PET-MAD-S 1.6 (machine-learned potential) run on HfNb5 (C2/m), constrained to the TiNb5 lattice finished: softest optical mode frequency at q = 0 (negative if unstable) = 107.1 cm^-1
DFT-HSE06 run on Ca2Cd2SiGe (Imma) finished: volume per atom = 23.7 A^3/atom
DFT-PBEsol run on L10 iron platinum (P4/mmm), at 12 GPa finished: magnetic moment = 1.57 Bohr magnetons per atom; vs experiment: FePt (P4/mmm) at ambient pressure: net moment 1.7 μB/atom
r2SCAN+D4 run on epsilon-indium monoselenide (P-6m2), at 2 GPa finished: volume per atom = 28.0 A^3/atom
PET-MAD-S 1.6 (machine-learned potential) run on ZnAt2 (I-42d) finished: volume per atom = 39.6 A^3/atom
PET-MAD-S 1.6 (machine-learned potential) run on SrCaAu2Zn (Imm2), +1% strain applied along the [001] axis finished: softest optical mode frequency at q = 0 (negative if unstable) = 52.04 cm^-1
r2SCAN-L run on YNaSTe (Cmmm) finished: effective mass of electrons = 0.40 m0
DFT-PBEsol run on Ba2BiBr (C2/m) (remark: doubtful) finished: average electronic part of the relative permittivity = 8.186, n∞ (orientational average) = 2.861
TPSS run on Ge2BO3Br (P321) finished: theoretical band gap = 3.10 eV
r2SCAN-L run on MgZn2O3 (I4/mmm), under biaxial strain of +2.25% in the (001) plane finished: strain-induced change in total energy = 5.543 meV/atom, mean in-plane stress σ∥ (positive = tensile) = 4.550 GPa
PET-OMat-S (machine-learned potential) run on AlPt2Ga (I4/mmm) (remark: without LO-TO splitting) finished: ω_max(Γ) = 241 cm^-1
DFT (LDA) run on Y2Si2Se7 (C2/m) finished: volume per atom = 26.6 A^3/atom
DFT-r2SCAN run on Y2AgO2 (Fmmm) finished: theoretical band gap = 0.00 eV
DFT-PBEsol run on CuGe2As3 (Cc), constrained to the CuSn2As3 lattice (remark: without LO-TO splitting) finished: ω_max(Γ) = 221 cm^-1
DFT (LDA) run on WMoS4 (Amm2) finished: theoretical band gap = 0.94 eV; vs experiment: WMoS4 (alloy, P63/mmc): band gap 1.4 eV (photoluminescence at ambient conditions)
PET-OMat-S (machine-learned potential) run on NiWB2 (Pm) finished: maximum zone-centre phonon frequency ω_max of the modelled cell = 740.5 cm^-1, ΔH_mix relative to WB (Cmcm) and NiB (Cmcm) = 60.54 meV/atom
DFT-PBEsol run on Cs2KRbAu4Se4 (Imm2), -2% strain applied along the [100] axis (remark: without LO-TO splitting) finished: ω_max(Γ) = 235 cm^-1
LAK run on RbLiZnO2 (P3m1), constrained to the KLiZnO2 lattice finished: theoretical band gap = 2.83 eV
HSEsol run on CuAuIn4 (P4/mmm) finished: N(E) within ~0.2 eV of EF = 0.280 states/eV per atom
DFT-HSE06 run on TaVWRu (P4mm), -3% strain applied along the [110] axis finished: softest optical mode frequency at q = 0 (negative if unstable) = 106.1 cm^-1
HISS run on CsRb2NbSe3Te (Cm), +3% strain applied along the [010] axis finished: volume per atom = 40.5 A^3/atom
DFT-r2SCAN run on SnCd2SSe2 (P3m1) finished: volume per atom = 23.5 A^3/atom
PET-OMat-S (machine-learned potential) run on NaLiAu2Pb2Te4 (P2), -2% uniaxial strain along [100] (remark: without LO-TO splitting) finished: ω_max(Γ) = 192 cm^-1
r2SCAN+SOC run on HgZn3S2Te2 (P3m1) finished: formation energy = -0.54 eV per atom